Simulation summary

With PBE, we obtain for LiMnO2 [P-1] (-3% biaxial strain in the (001) plane) a volume of 9 Å³ per atom. Experiment gives unstrained LiMnO2 (Pmmn) a volume of 9.17 Å³/atom (diffraction).
With MACE-MPA-0 (machine-learned potential), we obtain for ZnAlC [F-43m] a volume of 12 Å³ per atom.
With r2SCAN, we obtain for Sn5Si3 [P3m1] a volume of 29 Å³ per atom.
With SevenNet-0 (machine-learned potential), we obtain for ScTaO4 [Pc] (+1% biaxial strain in the (010) plane) a volume of 11 Å³ per atom.
With PBE, we obtain for CsMgF3 [Pm-3m] (+2.4% biaxial strain in the (001) plane) a volume of 16 Å³ per atom.
With PET-OMat-S (machine-learned potential), we obtain for MoZrN2 [R-3m] (P = 20 GPa) a volume of 10 Å³ per atom.
Calculations on MoSSe [P-6m2] (+1% (0001) biaxial strain) with LDA yield a volume of 18 Å³ per atom.
Calculations on ZnCdSe2 [R3m] with PET-MAD-S 1.6 (machine-learned potential) yield a volume of 26 Å³ per atom.
Calculations on fcc Al with PET-OMAD-S (machine-learned potential) yield a volume of 16 Å³ per atom. Experiment gives it a volume of 16.60 Å³/atom (diffraction).
Calculations on cubic ZrBaO3 (uniaxial strain ∥ [001]: +2.25%) with PET-OMat-S (machine-learned potential) yield a volume of 15 Å³ per atom. Experimentally, unstrained ZrBaO3 (Pm-3m) has a volume of 14.73 Å³/atom (diffraction).
With PET-OMat-S (machine-learned potential), we obtain for In2AuNi2 [P3m1] a volume of 17 Å³ per atom.
With PET-MAD-S 1.6 (machine-learned potential), we obtain for Nb2HfN3 [C2/m] a volume of 11 Å³ per atom.
With LDA, we obtain for Cu5NiSn2 [Pmm2] (+2.4% uniaxial strain along [001]) a volume of 13 Å³ per atom.
Calculations on Nb3TaC2N2 [I4/mmm] (-1.5% (001) biaxial strain) with r2SCAN yield a volume of 11 Å³ per atom.
With PBE+U, we obtain for MnTl5O4 [Pmn2_1] a volume of 26 Å³ per atom.
Calculations on AuZn4Al5 [Cm] with PBEsol yield a volume of 17 Å³ per atom.
Calculations on Al3PAs2 [P3m1] with MS2 yield a volume of 22 Å³ per atom.
Calculations on GeSi3O8 [C2/m] (+2.4% (001) biaxial strain) with PET-OMat-S (machine-learned potential) yield a volume of 9 Å³ per atom.
Calculations on SnTiSi2O8 [P3] (ordered P3 structure with 25% unlike-atom pairs) with rigid-ion Morse (force field) yield a volume of 20 Å³ per atom.
Calculations on SiGe3 [P3m1] with LAK yield a volume of 23 Å³ per atom.
Calculations on α-quartz SiO2 [P3_221] with r2SCAN+D3(BJ) yield a volume of 12 Å³ per atom. When it is measured, the volume is 12.62 Å³/atom (diffraction).
Calculations on In4SbBi3 [Amm2] (uniaxial strain ∥ [010]: -0.8%) with SevenNet-l3i5 (machine-learned potential) yield a volume of 31 Å³ per atom.
With PET-OMat-S (machine-learned potential), we obtain for Li2HfMoO6 [R3] (+1.6% biaxial strain in the (0001) plane) a volume of 12 Å³ per atom.
With PBE, we obtain for nickeline (NiAs) (-2.4% (0001) biaxial strain) a volume of 14 Å³ per atom. Experimentally, unstrained NiAs (P63/mmc) has a volume of 14.07 Å³/atom (diffraction).
Calculations on wurtzite CdSe [P63mc] (+1.5% uniaxial strain along [11-20]) with PBE yield a volume of 30 Å³ per atom. When unstrained CdSe (P63mc) is measured, the volume is 28.05 Å³/atom (diffraction).
With GFN1-xTB (tight binding), we obtain for MoWS2Se2 [P-6m2] (P = 4 GPa) a volume of 17 Å³ per atom.
Calculations on Sr2RuNbO6 [P4/mmm] with r2SCAN yield a volume of 13 Å³ per atom.
Calculations on Pb3SeTe2 [P-3m1] with PET-OMAD-S (machine-learned potential) yield a volume of 32 Å³ per atom.
With PBE, we obtain for In4Ga2P3As3 [Cm] a volume of 26 Å³ per atom.
Calculations on PbInSi [P6_3/mmc] with PBE yield a volume of 25 Å³ per atom.
With r2SCAN+rVV10, we obtain for Ti2Ru4PtAl3 [R3m] (+1.5% uniaxial strain along [0001]) a volume of 14 Å³ per atom.
With PBE, we obtain for diamond-cubic Ge [Fd-3m] a volume of 24 Å³ per atom. In experiments on it, the volume is 22.64 Å³/atom (298 K, diffraction).